Simulation summary

r2SCAN+SOC predicts that CrTa3S6 in P6322 has a magnetic anisotropy constant K of -0.70 MJ/m³, a MCA energy of -0.76 meV per magnetic atom and a spin-only saturation magnetization μ₀M_s of 0.20 T. Experimentally, it has a saturation moment per atom of 0.28 μB (magnetometry).